{"compound": "monoclinic ordered Si2.5Ge0.5N4", "space_group": "Pm, #6", "method": "DFT (PBEsol)", "directional harmonic mean hole mass ⟨1/m_h*⟩⁻¹ [m_0]": 1.064}
{"compound": "tetragonal VZrCa2O6", "space_group": "P4/mmm, #123", "method": "DFT (PBEsol)", "formation energy per atom [eV atom⁻¹]": -2.93}
{"compound": "orthorhombic NbTiO4", "space_group": "Pmn21, #31", "system": "+2.4% biaxial strain in the (100) plane", "method": "SevenNet-l3i5 (machine-learned potential)", "strain energy [meV/atom]": 12.40, "mean biaxial stress (tension positive) [GPa]": 6.967}
{"compound": "rhombohedral ordered GeZr0.5Ti0.5O3", "space_group": "R3m, #160", "method": "SevenNet-0 (machine-learned potential)", "atomic volume [Å³/atom]": 13.8}
{"compound": "InTe", "system": "freestanding sheet", "method": "optB88-vdW", "lowest zone-center optical phonon frequency (negative if imaginary) [cm^-1]": 22.32}
{"compound": "orthorhombic Ni2FeMo", "space_group": "Pmmm, #47", "method": "DFT (PBEsol)", "DOS within ~0.4 eV of E_F [states/eV per atom]": 0.986, "largest on-site spin moment [μ_B]": 2.256}
{"compound": "monoclinic NbScBa4Se8", "space_group": "C2/m, #12", "method": "PET-MAD-S 1.6 (machine-learned potential)", "VRH shear modulus G [GPa]": 24.36, "Young's modulus E in the Hill approximation [GPa]": 62.31}
{"compound": "PtRuNi2Si4", "space_group": "Pm", "system": "+1.6% biaxial strain in the (001) plane", "method": "PET-OMAD-S (machine-learned potential)", "atomic volume [Å³/atom]": 13.3}
{"compound": "hexagonal MnSi", "space_group": "P63/mmc, #194", "system": "started as wurtzite", "method": "optB88-vdW", "remark": "doubtful: it includes the strain energy of another functional's geometry", "formation energy per atom [eV atom⁻¹]": 0.29, "experiment": "MnSi (P213): formation enthalpy -0.30375 eV/atom"}
{"compound": "rhombohedral BiSb3Se3Te3", "space_group": "R3m, #160", "system": "+1.6% uniaxial strain along [100], other dimensions held", "method": "PBE+D3(BJ)", "average nearest-neighbour interatomic distance [angstrom]": 2.952, "shortest bond length from Se to its first coordination sphere [angstrom]": 2.821, "d_max from Se to its first coordination shell [angstrom]": 3.092}
{"compound": "tetragonal PdBaO2", "space_group": "P4/mmm, #123", "method": "DFT (PBEsol)", "remark": "doubtful", "DOS within ~0.2 eV of E_F [states/eV per atom]": 0.522}
{"compound": "BaSrHf2O6", "space_group": "P4/mmm", "system": "+0.5% uniaxial strain along [001]", "method": "DFT (PBE)", "electron effective mass [m_0]": 0.49}
{"compound": "fcc Co", "method": "PET-OMat-S (machine-learned potential)", "polycrystalline longitudinal elastic wave velocity v_l [km s⁻¹]": 5.758, "transverse wave speed c_T in a polycrystalline solid [km s⁻¹]": 3.287, "Debye temperature derived from elastic moduli [K]": 491.0, "experiment": "Debye temperature 410 K (cubic); Co (P63/mmc): transverse speed of sound 3.1 km/s (293 K); Co (fcc + hcp): longitudinal speed of sound 5.749 km/s (polycrystal, cast, mixed 33% fcc and 67% hcp)"}
{"compound": "cubic Al2CuSe4", "space_group": "Fd-3m, #227", "method": "SevenNet-l3i5 (machine-learned potential)", "K_0 [GPa]": 70}
{"compound": "orthorhombic CuLaRbO3", "space_group": "Imm2, #44", "method": "MACE-MPA-0 (machine-learned potential)", "lowest zone-center optical phonon frequency (negative if imaginary) [cm^-1]": -145.8}
{"compound": "orthorhombic Si2P2O", "space_group": "Cmc21, #36", "method": "SevenNet-l3i5 (machine-learned potential)", "atomic volume [Å³/atom]": 18.2}
{"compound": "orthorhombic Ni3Pd3FeMn", "space_group": "Pmm2, #25", "method": "PET-OMat-S (machine-learned potential)", "VRH shear modulus G [GPa]": 75.49, "Young's modulus E in the Hill approximation [GPa]": 194.1}
{"compound": "rhombohedral ordered Al0.6Ga0.4P0.6Sb0.4", "space_group": "R3m, #160", "method": "DFT-LDA", "atomic volume [Å³/atom]": 23.0}
{"compound": "SnGeSe2", "space_group": "R-3m", "system": "+1.5% uniaxial strain along [1-100]", "method": "PET-OMAD-S (machine-learned potential)", "atomic volume [Å³/atom]": 23.9}
{"compound": "tetragonal Al2NiRu", "space_group": "P4/mmm, #123", "method": "r2SCAN meta-GGA", "K_0 [GPa]": 194}
{"compound": "MgTaNbO6", "space_group": "P-421m", "system": "-1.2% biaxial strain in the (001) plane", "method": "DFT (PBEsol)", "strain energy [meV/atom]": 3.659, "mean biaxial stress (tension positive) [GPa]": -4.021}
{"compound": "CuPt-ordered Ga2PAs", "space_group": "R3m", "system": "-1.5% uniaxial strain along [0001]", "method": "MACE-MPA-0 (machine-learned potential)", "remark": "without LO-TO splitting", "ω_max(Γ) [cm^-1]": 342}
{"compound": "monoclinic ordered In0.8Al0.2N", "space_group": "C2/m, #12", "system": "+2% biaxial strain in the (001) plane, other dimensions held", "method": "DFT (PBEsol)", "remark": "doubtful: the gap is so narrow that the bands may be inverted", "electron effective mass [m_0]": 0.08}
{"compound": "AlSb", "space_group": "Pa-3", "method": "PET-MAD-S 1.6 (machine-learned potential)", "atomic volume [Å³/atom]": 27.0, "experiment": "AlSb (F-43m): volume 28.86 Å³/atom (diffraction)"}
{"compound": "trigonal GaSc3As4", "space_group": "P3m1, #156", "method": "DFT (PBEsol)", "remark": "doubtful: the gap is so narrow that the bands may be crossed or inverted", "calculated minimum direct energy gap [eV]": 0.148}
{"compound": "In3GaN4", "space_group": "P-43m", "method": "HSE06 hybrid DFT", "calculated energy band gap [eV]": 1.00}
{"compound": "Ag3Cu3Sn2", "space_group": "Pmm2", "method": "DFT (PBEsol)", "d_max from Ag to its first coordination shell [angstrom]": 3.014}
{"compound": "orthorhombic CrW2S6O3", "space_group": "Cmmm, #65", "method": "r2SCAN meta-GGA", "remark": "doubtful: it includes the strain energy of another functional's geometry", "formation energy per atom [eV atom⁻¹]": -0.77}
{"compound": "monoclinic Hf4Ni3PbO12", "space_group": "Pm, #6", "method": "PBE+U", "formation energy per atom [eV atom⁻¹]": -2.79}
{"compound": "orthorhombic Al2MoTi", "space_group": "Pmmm, #47", "method": "EAM (force field)", "K_0 [GPa]": 70}
{"compound": "rhombohedral Ni3Co3Cu2", "space_group": "R-3m, #166", "method": "DFT (PBEsol)", "total magnetic moment per atom [Bohr magnetons per atom]": 0.84}
{"compound": "tetragonal Al3As2Sb", "space_group": "I-4m2, #119", "system": "+1% biaxial strain in the (001) plane", "method": "DFT (PBEsol)", "remark": "doubtful", "mean high-frequency relative permittivity": 11.09, "direction-averaged n(0)": 3.329}